monoclinic lanthanum orthoniobate
functional: rVV10
theoretical largest gap near E_F: 3.760 eV
theoretical energy gap between occupied and unoccupied states: 3.760 eV
experimental value: band gap 4.35 eV (monoclinic fergusonite, powder, UV-vis diffuse reflectance)

trigonal BaLaAl₂Ge₂ (#164)
functional: r²SCAN
lattice constant a: 4.292 Å
cell parameter along the c axis: 9.771 Å